Computed values

## orthorhombic strontium indate in #62, on the r2SCAN structure
QSGW results
theoretical band gap: 5.06 eV
expt.: band gap = 3.8 eV (orthorhombic, powder, UV-vis diffuse reflectance)

## antifluorite magnesium germanide in #225
r2SCAN results
cohesive energy: 2.79 eV per atom

## hexagonal CeNi$_2$Al$_3$ in #191
r2SCAN+rVV10 results
spin moment of Ce: 0.54 μB

## hexagonal sodium antimonide in #194
r2SCAN+rVV10, corrected for spin-orbit coupling results
theoretical least direct gap: 0.81 eV
expt.: band gap = 1.1 eV (hexagonal, Na3As type, n-type)

## monoclinic aluminum molybdate
r2SCAN results
remark: of the electrons alone, at long wavelengths
refractive index: 1.75
birefringence: 0.0213

## lacunar spinel GaNb$_4$S$_8$
optB86b-vdW results
lattice constant a: 9.987 Å
expt.: a = 9.985 Å (293 K, diffraction)

## Heusler Ni2NbGa in Fm-3m
revPBE results
formation energy: -0.34 eV per atom

## columbite manganese niobate
HSEsol results
lattice constant a: 14.335 Å
lattice constant b: 5.718 Å
lattice constant c: 5.029 Å
expt.: a = 14.424, b = 5.761, c = 5.084 Å (diffraction, on the paper's own axes)